DFT results

Formula & Symmetry & System & Theory & Remark & Result & lab value \\
\hline
Sr$_2$CaO$_3$ & P$\bar{3}$m1, trigonal & - & M05 & - & calculated bandgap energy 6.12 eV & - \\
VFeCoZn & F$\bar{4}$3m, cubic & - & r2SCAN-L & - & heat of formation -0.10 eV/atom & - \\
BaLa$_2$TiO$_6$ & R3, rhombohedral & - & GGA-PBEsol & without LO-TO splitting & highest-frequency Γ mode without LO–TO splitting 598 cm^-1 & - \\
alpha-quartz SiO$_2$ & - & +1.5% uniaxial strain parallel to [0001] & r²SCAN & - & atomic volume 12.8 Å^3/atom & unstrained SiO2 (P3121): volume = 12.56 Å³/atom (diffraction) \\
Cd$_2$Hg$_3$Zn$_3$Te$_8$ & P3m1, trigonal & - & optPBE-vdW & - & atomic volume 34.4 Å^3/atom & - \\
Mn$_6$N & P$\bar{3}$1m, trigonal & under biaxial strain of -0.8% in the (0001) plane & SevenNet-l3i5 (machine-learned potential) & - & energy relative to the unstrained structure 0.984 meV atom⁻¹; mean in-plane normal stress in the tension-positive convention -1.998 GPa & - \\
HfFeS$_2$ & P$\bar{3}$1m, trigonal & - & r²SCAN & not the ground state; doubtful: the cell and its end members may not have kept one structure & ΔE$_{mix}$ vs. P63/mmc HfS and P63/mmc FeS -123.7 meV atom⁻¹ & - \\
NiTe$_2$ & Pa$\bar{3}$, cubic & - & GGA-PBEsol & - & atomic volume 21.0 Å^3/atom & NiTe2 (P-3m1): volume = 22.94 Å³/atom (diffraction) \\
Ta5V & P-3m1 & - & SevenNet-0 (machine-learned potential) & - & heat of formation 0.03 eV/atom & - \\
Sr$_2$CrSbO$_6$ & C2/m, monoclinic & - & LDA+U & - & magnetic moment per atom 0.30 μ_B/atom & - \\
NiSi$_2$ & Fm$\bar{3}$m, cubic & - & r²SCAN & - & room-temperature resistivity 11.5 μΩ-cm & resistivity = 50 μΩ cm (295 K) \\
cubic BaF2 & Fm-3m & -1% biaxial strain in the (001) plane & PET-OMAD-S (machine-learned potential) & - & energy relative to the unstrained structure 1.089 meV atom⁻¹; mean in-plane normal stress in the tension-positive convention -0.904 GPa & - \\
TiPdNiAl & F$\bar{4}$3m, cubic & - & AM05 & - & atomic volume 13.6 Å^3/atom & - \\
Na$_2$HgSiSSe$_3$ & Cm, monoclinic & - & HSE & - & electron effective mass m* 0.20 m₀ & - \\
Mg$_4$BeSe$_2$Te$_3$ & Imm2, orthorhombic & - & PBEsol+U & - & calculated bandgap energy 1.87 eV & - \\
AuIn$_2$SbTe$_2$ & I$\bar{4}$m2, tetragonal & - & PET-OMAD-S (machine-learned potential) & without LO-TO splitting & highest-frequency Γ mode without LO–TO splitting 176 cm^-1 & - \\
NbAsP & P4/nmm, tetragonal & - & PBEsol+DMFT & - & calculated bandgap energy 0.00 eV & - \\
MgZnO$_2$ & P$\bar{4}$m2, tetragonal & under biaxial strain of -2% in the (001) plane & HSE & - & calculated bandgap energy 3.43 eV & MgZnO2 (alloy, P63mc): band gap = 4.5 eV (film) \\
Ti5CuAl4 & P4/mmm & - & N12 & - & DOS within ~0.2 eV of E$_F$ 0.865 states/eV per atom & - \\
Si5C3 & I-42m & +1.5% uniaxial strain along [001] & Tersoff (force field) & - & energy relative to the unstrained structure 1.643 meV atom⁻¹; uniaxial normal stress (compression negative) 2.830 GPa & - \\
CaSn$_2$S$_3$ & P$\bar{3}$m1, trigonal & - & r²SCAN & - & atomic volume 24.5 Å^3/atom & - \\
VWS₂Te₂ & #156 & using the NbWS₂Te₂ cell parameters & r2SCAN+rVV10 & - & wavenumber of the lowest-lying optical phonon at the Brillouin zone centre (negative if imaginary) 19.79 cm^-1 & - \\
Mo$_2$PtPd$_3$ & Pmm2, orthorhombic & - & PET-OMAD-S (machine-learned potential) & - & atomic volume 14.6 Å^3/atom & - \\
LaAlSb$_2$S$_6$ & R3m, rhombohedral & - & HSE06+D3(BJ) & - & atomic volume 22.7 Å^3/atom & - \\